Calculations on Be2Cu2GeO5 (P-1) with r2SCAN yield a heat of formation of -1.76 eV per atom.
Calculations on TiNb2O4 (P-1) with r2SCAN+U yield a largest site-resolved magnetic moment of 0.56 Bohr magnetons and a magnetic polarization J of 0.07 T.
With r2SCAN+rVV10, we obtain for Mo2Te3 (P63/mcm) an atomic volume of 25.0 Å3/atom.
Calculations on TaMo2N3 (Pmn21) (no spin) with r2SCAN yield a heat of formation of -0.77 eV per atom.
Calculations on the (01-11) surface of CuCr4VS8 (P3m1) with r2SCAN (remark: may be polar) yield a γ_surf of 0.69 J m⁻².
Calculations on BeCN2 (I-42d) with a fit to the RPA's screening (on r2SCAN's bands) yield a screening parameter μ of 1.42 Å⁻¹.
Calculations on Br2CF3OOsTl2 (P21/c) with r2SCAN+rVV10 yield a heat of formation of -1.33 eV per atom.
With r2SCAN+rVV10, we obtain for BrCrS (Pmmn) a modulus of elasticity in shear of 26 GPa and an E of 61 GPa.
Calculations on GaO8V4 (C2) with r2SCAN yield an atomic volume of 10.8 Å3/atom.
Calculations on GeN3PSr (C2/m) with r2SCAN yield a heat of formation of -0.69 eV per atom.
Calculations on NiIn2O5 (Pnma) with r2SCAN+U yield an atomic volume of 11.1 Å3/atom.
Calculations on LiI (P63mc) with r2SCAN yield a theoretical density of 3.37 g/cm³, an energy above the lowest-energy combination of other phases of -951 meV/atom and a crystal binding energy relative to isolated atoms of 2.81 eV per atom. In the lab, LiI (B1, Fm-3m) shows a density of 4.06 g/cm³. In the lab, LiI (Fm-3m) shows a cohesive energy of 536.62 kJ/mol (standard enthalpy of atomisation at 298 K).
Calculations on NbO5P (C2221) with r2SCANh yield a calculated band gap of 3.84 eV.
Calculations on BaMoO6Sn (Pc) with r2SCAN yield a heat of formation of -2.40 eV per atom.
Calculations on AlRhS3 (P21/m) with r2SCAN+rVV10 yield a calculated minimum direct energy gap of 1.19 eV.
Calculations on Bi8O42Ru6Sr7 (P3) with r2SCAN yield a heat of formation of -1.56 eV per atom.
Calculations on RuPoBr6 (C2) with r2SCAN+rVV10 yield a calculated minimum direct energy gap of 0.97 eV.
With r2SCAN, we obtain for Al2MgO4 (R-3m) a calculated band gap of 3.28 eV.
With r2SCAN, we obtain for GeTaW2 (P4/nmm) an atomic volume of 16.0 Å3/atom.
With r2SCAN+U+rVV10, we obtain for Cl11Mo2Ni2 (P-1) an atomic volume of 24.2 Å3/atom.
With G0W0 with the Bethe-Salpeter equation (from r2SCAN), we obtain for stishovite (O2Si) a calculated Eg^opt (G0W0+BSE) of 8.68 eV, a lowest direct exciton energy (G0W0+BSE) of 8.68 eV and a calculated excitonic binding energy entering the optical bandgap of 0.46 eV. Experiment gives it an optical gap of 8.75 eV (single crystal, 290 K, optical absorption threshold).
With r2SCAN, we obtain for GdO4Ru (Pc) an atomic volume of 12.3 Å3/atom.
With r2SCAN+U+rVV10, we obtain for F7LaV (P21/c) an atomic volume of 12.0 Å3/atom.
Calculations on ordered CdTe0.5Se0.5 (Pna21) with r2SCAN+rVV10 yield a net spin moment of 0.00 μB/atom.
With r2SCAN, we obtain for Co2O3 (C2/m) a heat of formation of -1.23 eV per atom.
Calculations on Co5Zr (F-43m) with PBEsol yield an atomic volume of 12.1 Å3/atom.
Calculations on MnAl2 (P4/nmm) with r2SCAN yield a theoretical density of 4.24 g/cm³, a crystal binding energy relative to isolated atoms of 3.73 eV per atom and a N(EF) of 0.317 per eV per atom.
With HSE06, we obtain for Cl9Cs3Eu2 (P-3m1) a calculated minimum direct energy gap of 2.25 eV.
Calculations on GaTi4N3 (P63/mmc) with r2SCAN yield a net spin moment of 0.00 μB/atom.
With r2SCAN+rVV10, we obtain for In4Mg3Te9 (C2) a theoretical density of 4.99 g/cm³, an energy above the lowest-energy combination of other phases of 13 meV/atom and a crystal binding energy relative to isolated atoms of 3.06 eV per atom.
With r2SCAN+rVV10, we obtain for BCo2PSe6 (P21/m) a net spin moment of 0.00 μB/atom.
Calculations on Ba10Mo10O29 (P4/m) with r2SCAN yield a largest site-resolved magnetic moment of 1.00 Bohr magnetons, a magnetic polarization J of 0.00 T and a Fermi-level spin polarization magnitude of 0.00 %.